DFT results

formula	space group	system	experiment	method	remark	result
MgSiN2	P3m1	on the lattice of MgGeN2	unstrained MgSiN2 (wurtzite-type superstructure, orthorhombic, Pna21): band gap 5.6 eV (powder, X-ray absorption and emission spectroscopy)	PBEsol+D3(BJ)	-	calculated VBM–CBM gap 0.93 eV
NbW₃S₈	Pmm2, No. 25	-	-	LDA	-	D(E) averaged from about 0.4 eV below to about 0.4 eV above EF 0.233 states/eV per atom
K2ZrO3	Pnma	+6.75% shear strain between [001] and [010]	-	r2SCAN	-	electron effective mass 0.54 m0
CsInMoS4	F-43m	-	-	PBE	-	harmonic mean of the directional hole effective masses 0.949 m0
CsHgAs3O6	R3	-	-	HSE06@PBE	-	calculated VBM–CBM gap 2.75 eV
ordered Cd₀.₇₅Zn₀.₂₅O	Pm3̄m, No. 221	-	-	PBEsol	doubtful	D(E) averaged from about 0.2 eV below to about 0.2 eV above EF 0.051 states/eV per atom
Co2Ni6Si3Ge	P3m1	-	-	PBEsol	-	lattice parameter a 3.886 angstrom; c-axis length 9.857 angstrom; crystallographic density Dx 8.076 g cm⁻³; average nearest-neighbor distance 2.310 angstrom; minimum first-shell distance around Si 2.245 angstrom; largest Si–ligand distance in the first coordination shell 2.585 angstrom
hafnium(IV) silicate	R3̄m, No. 166	-	HfSiO4 (hafnon (zircon structure), I41/amd): formation enthalpy -2050.6 kJ/mol (298 K, drop solution calorimetry)	PBE	-	formation energy per atom -3.09 eV per atom
ZrNiAuIn	P4mm, No. 99	-	-	PET-OMat-S (machine-learned potential)	-	formation energy per atom -0.35 eV per atom
ordered In₀.₅Ga₀.₅FeO₃	P3̄m1, No. 164	no spin	-	LDA	doubtful: it includes the strain energy of another functional's geometry	ΔE relative to the FM-initialized calculation 240.7 meV per Fe atom
TiAl₂	Cmmm, No. 65	-0.75% biaxial strain in the (001) plane	-	PET-OMat-S (machine-learned potential)	-	energy difference ΔE with respect to the unstrained lattice 1.158 meV per atom; ⟨σ∥⟩ (tension positive) -1.534 GPa
SrCoOS	Pmmm, No. 47	-	-	PBE	-	total magnetic moment per atom 0.54 μ_B/atom